First-principles data

Formula & Space group & experiment & Method & Remark & ΔHf [eV atom⁻¹] \\
\hline
Ga2AlAs3 & Cm & - & DFT-PBEsol & - & -0.35 \\
P-AuBr & - & formation enthalpy -14 kJ/mol (powder, 298.15 K, evaluated thermochemical table) & DFT (LDA) & doubtful: it includes the strain energy of another functional's geometry & -0.22 \\
3R-MoSe2 & - & MoSe2 (P63/mmc): formation enthalpy -234.2 kJ/mol (powder, 298.15 K, fluorine-combustion calorimetry) & PET-MAD-S 1.6 (machine-learned potential) & doubtful: it includes the strain energy of another functional's geometry & -0.73 \\
TaV2C3 & P-62c & - & PET-OMat-S (machine-learned potential) & - & -0.21 \\
L12 Ag3In & - & - & DFT-PBE & doubtful: it includes the strain energy of another functional's geometry & 0.00 \\
Li2TaNbO6 & Amm2 & - & DFT (LDA) & doubtful: it includes the strain energy of another functional's geometry & -2.80 \\
L12 TiZn3 & Pm-3m & - & DFT-PBE & doubtful: it includes the strain energy of another functional's geometry & -0.17 \\
W2MoPtTe8 & Pm & - & DFT-r2SCAN & doubtful: it includes the strain energy of another functional's geometry & -0.15 \\
Cs2PbGeBr6 & Fm-3m & - & DFT-PBEsol & - & -1.33 \\
Al4AsP3O16 & I-4 & - & DFT-PBE & - & -2.45 \\
ordered In0.8Al0.2Sb & Cm & - & SevenNet-l3i5 (machine-learned potential) & - & -0.13 \\
Pd2Si & P-62m & formation enthalpy -0.828 eV/atom (298 K) & DFT-PBE & doubtful: it includes the strain energy of another functional's geometry & -0.63 \\
ordered InS0.5Se0.5 & Cm & - & PBEsol+D3 & doubtful: it includes the strain energy of another functional's geometry & -0.54 \\
Sc4AlGaN6 & Cm & - & DFT-r2SCAN & doubtful: it includes the strain energy of another functional's geometry & -1.68 \\
Y2ScAlN4 & R3m & - & PET-OMAD-S (machine-learned potential) & - & -1.66 \\
1T-TaS2 & - & TaS2 (phase not stated): formation enthalpy -1.223 eV/atom (298.15 K) & MACE-MPA-0 (machine-learned potential) & doubtful: it includes the strain energy of another functional's geometry & -1.02 \\